Calculated properties

HSE predicts that Sr2SnO4 in P42/ncm has a lattice parameter a of 5.783 Å, a c-axis lattice parameter of 12.47 Å, a density of 5.701 g/cm3, an average nearest-neighbour interatomic distance of 2.156 Å, a minimum distance from Sn to its nearest neighbors of 2.045 Å and a maximum distance from Sn to its first-shell neighbors of 2.071 Å. GGA-PBEsol gives Mn3Si in Pm-3n (at a pressure of 4 GPa) an atomic volume of 10.5 A^3/atom. In experiments on Mn3Si (Fm-3m) at ambient pressure, the volume is 11.71 Å³/atom (diffraction). GAM predicts that V2Sn2PtS10 in P-3m1 (remark: doubtful: the average over energy may be far from the value at the Fermi level itself, and can even change the other way) has a DOS within ~0.4 eV of EF of 0.387 states/eV per atom. GGA-PBEsol gives NiPdPt2Fe2 in P4mm a DOS within ~0.2 eV of EF of 1.018 states/eV per atom, a spin polarization around the Fermi energy of -47.69 %, a largest local spin magnetic moment μ_spin of 2.894 Bohr magnetons, an E_MCA (positive: easy axis, negative: easy plane) of 0.872 meV atom⁻¹, a magnetocrystalline anisotropy energy density (positive for an easy axis) of 10.63 MJ/m³ and an orbital part of the moment on the most strongly magnetic element of 0.066 Bohr magnetons. r²SCAN gives Nb4NaK3O12 in Im-3m ((111) biaxial strain, ε∥ = -3.6%, ε⊥ = 0) (remark: doubtful) a hole conductivity effective mass (directional harmonic mean) of 1.426 m0. HSE gives SnCu2Te3 in Imm2 (at a pressure of 3 GPa) an atomic volume of 27.5 A^3/atom. rVV10 gives Mo2ReS3Se3 in Cm an atomic volume of 19.9 A^3/atom. r²SCAN gives ZrBaN2 in R-3m an incompressibility of 148 GPa. HSE06+D3 predicts that C18H10S4 in P-1 (at a pressure of 6 GPa) has a calculated lowest direct bandgap of 1.327 eV. GGA-PBEsol predicts that AlGa4InSb6 in Pmm2 has a median optical transition energy E_med of 2.960 eV. HSE predicts that RuCrTa2 in P4/mmm (remark: without LO-TO splitting) has a highest-frequency Γ mode without LO–TO splitting of 319 1/cm. GGA-PBEsol gives Sn3Zn3Se2Te4 in C2/m a mean Zn-site bond distance (CN = 6) of 2.817 Å. GGA-PBEsol gives GaNiPtSc in P63mc a DOS within ~0.2 eV of EF of 0.650 states/eV per atom. PET-OMAD-S (machine-learned potential) predicts that Ga5Sc4Sr in P4/mmm (remark: without LO-TO splitting) has a highest-frequency Γ mode without LO–TO splitting of 234 1/cm. mBEEF predicts that CdS in P3m1 has a calculated lowest direct bandgap of 1.835 eV. Experimentally, CdS (hexagonal, P63mc) has a band gap of 2.42 eV. GFN1-xTB (tight binding) gives GeSi4C in Imm2 (+2.4% [010] uniaxial strain, lateral dimensions fixed) a strain-induced change in total energy of 6.324 meV atom⁻¹ and a tension-positive uniaxial stress of 4.455 GPa. HSE gives HfZrSi2C4 in P3m1 (+3% biaxial strain in the (0001) plane) a calculated energy gap of 1.75 eV. GGA-PBEsol predicts that Ni3Mn3Sc5Mg in Imm2 has a ΔHf of -0.05 eV/atom. PET-MAD-S 1.6 (machine-learned potential) predicts that Bi2ZnNb6 in P-62m has a C44 of 60.01 GPa, a ν (Hill average) of 0.331, a polycrystalline longitudinal elastic wave velocity vl of 4.467 km s⁻¹, an isotropic aggregate VS of 2.248 km s⁻¹ and an elastic Debye temperature θD of 278.3 K. EAM (force field) gives TiCu3 in Pm-3m a G_VRH of 19.65 GPa, an E_VRH of 54.14 GPa, a C11 of 78.04 GPa, a C12 of 71.58 GPa, a C44 of 51.06 GPa and a ν (Hill average) of 0.378. PET-MAD-S 1.6 (machine-learned potential) predicts that CuAu3S2 in I41/amd has a softest optical mode frequency at q = 0 (negative if unstable) of 28.47 1/cm. GGA-PBEsol predicts that GaAl6Sb4As3 in R3m (+1.5% biaxial strain in the (0001) plane) has a strain-induced change in total energy of 4.537 meV atom⁻¹ and an average of the two in-plane principal stresses (tension taken as positive) of 1.821 GPa. rVV10 predicts that CH4 in I-43m (at a pressure of 0.5 GPa) (remark: doubtful: two programs disagree under rVV10) has an atomic volume of 8.3 A^3/atom. BLYP gives Pt3S4 in R-3m (at a pressure of 1 GPa) a DOS within ~0.2 eV of EF of 0.309 states/eV per atom. MACE-MPA-0 (machine-learned potential) predicts that Al2Cu3Co3 in Amm2 (biaxial ε∥ = +1.5%, (001) plane) has an atomic volume of 12.0 A^3/atom. PBEsol+DMFT predicts that RhCo4Ir3 in P4mm has a calculated energy gap of 0.00 eV. GGA-PBEsol gives CrNb3C2N2 in P3m1 (FM ordering) a ΔHf of -0.72 eV/atom. HSE gives Sn2Si4C3Ge3 in Pmm2 (+2% biaxial strain in the (010) plane) a calculated lowest direct bandgap of 0.621 eV. revTPSS gives InFe2 in P-3m1 (remark: doubtful: it includes the strain energy of another functional's geometry) a ΔHf of 0.17 eV/atom. HSE12 gives Mo5AlTi in Fmm2 (at a pressure of 3 GPa) a calculated energy gap of 0.00 eV. optB86b-vdW predicts that Al4Ru2TaTi in P4mm has a DOS within ~0.2 eV of EF of 0.702 states/eV per atom. r²SCAN gives Rh5Ge in C2/m (-3% biaxial strain in the (001) plane) a lattice parameter a of 4.527 Å, a b lattice parameter of 7.878 Å, a c-axis lattice parameter of 4.718 Å, a density of 12.22 g/cm3, an average nearest-neighbour interatomic distance of 2.609 Å and a minimum distance from Ge to its nearest neighbors of 2.614 Å.